DFT results

Hf2V3Pt in R-3m (+1.5% uniaxial strain along [0001]) was studied in r2SCAN+D3(BJ), where its cell volume per atom equals 16.1 Å³ per atom.
Within OFR2, NiCuAg3 in Cm is found to have a cell volume per atom of 14.4 Å³ per atom.
Within r2SCAN meta-GGA, CaZnSi in P63/mmc is found to have a cell volume per atom of 21.0 Å³ per atom.
Within r2SCAN meta-GGA, Sr2CaSnTe3Se in Pm is found to have a cell volume per atom of 33.8 Å³ per atom.
CsOsF6 in R-3m was studied in HSE12s, where its cell volume per atom equals 19.5 Å³ per atom.
BaNiO3 in P63mc (biaxial ε∥ = +2%, (0001) plane) was studied in r2SCAN meta-GGA (remark: doubtful), where its cell volume per atom equals 13.7 Å³ per atom. When unstrained BaNiO3 (P63mc) is measured, the volume is 13.20 Å³/atom (diffraction).
Within MS-B86bl, Tl2CuSbS4 in I-42m is found to have a cell volume per atom of 28.9 Å³ per atom.
Within DFT (PBEsol), CsVN2 in Fd-3m is found to have a cell volume per atom of 17.7 Å³ per atom.
Nb2CuCS2 in P3m1 (biaxial ε∥ = -1.5%, (11-20) plane) was studied in DFT (PBEsol), where its cell volume per atom equals 14.0 Å³ per atom.
Within DFT (PBEsol), HfWTi2Si4 in Pm is found to have a cell volume per atom of 14.8 Å³ per atom.
Within HSE06 hybrid DFT, α-Co in P63/mmc (remark: doubtful: it relaxed to a cell whose proportions differ from the given one's by over 8%) is found to have a cell volume per atom of 12.0 Å³ per atom. When it is measured, the volume is 11.07 Å³/atom (diffraction).
ZrSi3C4 in R3m was studied in GFN1-xTB (tight binding), where its cell volume per atom equals 12.6 Å³ per atom.
Within HSE06 hybrid DFT, AgHg2InSe4 in I-42m is found to have a cell volume per atom of 28.9 Å³ per atom.
DyAg3Ga2 in P6/mmm was studied in DFT (PBEsol), where its cell volume per atom equals 19.1 Å³ per atom.
MnTe2 in P-3m1 was studied in BEEF-vdW, where its cell volume per atom equals 27.5 Å³ per atom. Experimentally, MnTe2 (Pa-3) has a volume of 27.89 Å³/atom (diffraction).
Within SCAN+rVV10, CrB-type NbB in Cmcm is found to have a cell volume per atom of 11.3 Å³ per atom. Experiment gives it a volume of 11.39 Å³/atom (diffraction).
NaLa2TaO6 in P21/c was studied in CHGNet 0.3.0 (machine-learned potential), where its cell volume per atom equals 14.2 Å³ per atom.
Zr3Sc3Ru2Au4 in I4/mmm was studied in MACE-MPA-0 (machine-learned potential), where its cell volume per atom equals 19.1 Å³ per atom.
Within MACE-MPA-0 (machine-learned potential), Ni3Si in Pm-3m is found to have a cell volume per atom of 10.8 Å³ per atom.
Within r2SCAN meta-GGA, Rh3CoGa2 in P2/m is found to have a cell volume per atom of 13.3 Å³ per atom.
LaLuY2O6 in Pm (uniaxially strained by +1% along [100]) was studied in DFT (PBEsol), where its cell volume per atom equals 13.8 Å³ per atom.
Mg2ZnSe2Te in I-4m2 was studied in HSE06 hybrid DFT, where its cell volume per atom equals 27.4 Å³ per atom.
Within HSE06 hybrid DFT, LaZnSn2 in P4/nmm is found to have a cell volume per atom of 25.8 Å³ per atom.
Within r2SCAN meta-GGA, chalcopyrite AgInTe2 is found to have a cell volume per atom of 34.1 Å³ per atom. Experiment gives AgInTe2 (I-42d) a volume of 33.02 Å³/atom (diffraction).